Simulation summary

When monoclinic zinc tungsten oxide (+1.5% uniaxial strain along [100], other dimensions held) is calculated with DFT (PBEsol), the ΔE vs. the undeformed cell is 1.484 meV per atom and the axial stress under uniaxial loading (tensile positive) is 3.368 GPa.

When rhombohedral AlGaS3 in R32 is calculated with MACE-MPA-0 (machine-learned potential), the volume per atom is 18.2 A^3/atom.

When tetragonal Al3As2Sb in I-4m2 is calculated with DFT (r2SCAN), the calculated lowest direct band-gap energy E_dir is 1.542 eV.

When δ2-molybdenum mononitride is calculated with PET-OMAD-S (machine-learned potential), the softest optical mode frequency at q = 0 (negative if unstable) is 175.4 cm-1.

When trigonal Hg2STe in P3m1 (+1% biaxial strain in the (0001) plane) is calculated with r2SCANh (remark: doubtful: the k-mesh, or the interpolation on it, may be too coarse), the calculated lowest direct band-gap energy E_dir is 0.253 eV.

When trigonal Ga7AlN8 in P3m1 is calculated with DFT (r2SCAN), the calculated band gap is 2.69 eV.

We ran DFT (PBE) on orthorhombic Cd4SSeTe2 in Pmm2 and found that its volume per atom is 25.4 A^3/atom.

When orthorhombic PbCP2H5I3 in Amm2 is calculated with PBE+D3(BJ), the average electron effective mass is 0.25 m_0.

When tetragonal NaBiZr2O6 in P4mm is calculated with HSE06@PBE, the calculated band gap is 4.31 eV.

When L12 TaIr3 in Pm-3m is calculated with DFT (r2SCAN), the near-Fermi-level density of states (DOS, window half-width ≈ 0.2 eV) is 0.318 states/eV per atom and the mean carrier speed at the Fermi energy is 6.521 10⁵ m/s.

We ran DFT (PBEsol) on NiSi2 in Fm-3m and found that its volume per atom is 13.2 A^3/atom. Experiment gives it a volume of 13.17 Å³/atom (diffraction).

When rock-salt cerium mononitride is calculated with MACE-MPA-0 (machine-learned potential), the ΔEf is -1.55 eV/atom. Experimentally, it has a formation enthalpy of -78.2 kcal/mol, or -1.7 eV/atom (298 K).